DFT results

Formula & Symmetry & Case & Functional & Volume [Å³/atom] & measured \\
\hline
RbAg$_4$As$_2$ & No. 194 & - & r2SCAN+rVV10 & 23 & - \\
MgHf$_2$O$_5$ & No. 9 & nonmagnetic calculation & r2SCAN & 12 & - \\
FeSi-type RhSn & - & - & PBE & 18 & volume = 16.90 Å³/atom (diffraction) \\
NiMn(PO$_4$)$_2$ & No. 12 & - & r2SCAN & 10 & - \\
X1-holmium oxyorthosilicate & - & - & HSE06 & 12 & volume = 12.47 Å³/atom (diffraction) \\
BaCrPa$_2$CN$_4$ & No. 71 & - & r2SCAN & 14 & - \\
Mg2Be5Se2I10 & P1 & - & r2SCAN & 32 & - \\
NaSnN & No. 186 & - & vdW-DF-cx & 18 & volume = 17.44 Å³/atom (220 K, diffraction) \\
SrMo2P2 & I4/mmm & - & PBE & 20 & - \\
Sr$_2$Co$_2$O$_5$ & No. 38 & - & r2SCAN+U & 13 & Sr2Co2O5 (Ima2): volume = 13.36 Å³/atom (diffraction) \\
Cs3Bi2Br9 & P-3m1 & - & PBE & 42 & volume = 38.79 Å³/atom (diffraction) \\
Li3Ba2As4 & Ibam & - & r2SCAN+rVV10 & 24 & - \\
NiHf$_2$N$_2$ & No. 139 & - & PBE & 12 & - \\
LaIrSe$_3$ & No. 62 & - & r2SCAN & 23 & - \\
Mo$_3$TeSe$_4$S & No. 156 & - & r2SCAN+rVV10 & 21 & - \\
LiBiF$_4$ & No. 59 & - & HSE06 & 13 & LiBiF4 (I41/a): volume = 13.25 Å³/atom (diffraction) \\
ScUO$_4$ & No. 13 & - & r2SCAN & 13 & - \\
vanadium tribromide & No. 40 & - & r2SCAN+U+rVV10 & 26 & - \\
RbFe(CN)$_3$ & No. 160 & - & r2SCAN & 15 & - \\
AgNbCl$_6$ & No. 146 & - & vdW-DF-cx & 25 & - \\
NaCa$_2$TiO$_4$ & No. 65 & - & r2SCAN & 12 & - \\
Sr2PaN2 & P-3m1 & - & vdW-DF-cx & 22 & - \\
K$_2$AuSb & No. 63 & - & r2SCAN+rVV10 & 33 & - \\
NaLiSi$_2$O$_5$ & No. 7 & - & r2SCAN & 12 & - \\
CsCrCl3 & C2/c & - & PBE & 30 & CsCrCl3 (P63mc): volume = 28.38 Å³/atom (diffraction) \\
BiUTaO6 & Pc & - & r2SCAN & 14 & - \\
USeS & No. 189 & - & r2SCAN & 22 & - \\
PbF2 & P4/nmm & - & r2SCANh & 16 & PbF2 (Fm-3m): volume = 17.38 Å³/atom (diffraction) \\
BaCoF$_5$ & No. 12 & - & r2SCAN+U & 14 & - \\
SrIr$_2$P$_2$ & No. 154 & - & r2SCAN & 19 & - \\
Li3Co2O5 & P-1 & - & r2SCAN+U & 8 & - \\
Rb$_2$AgVS$_4$ & No. 70 & - & r2SCAN & 29 & volume = 28.16 Å³/atom (diffraction) \\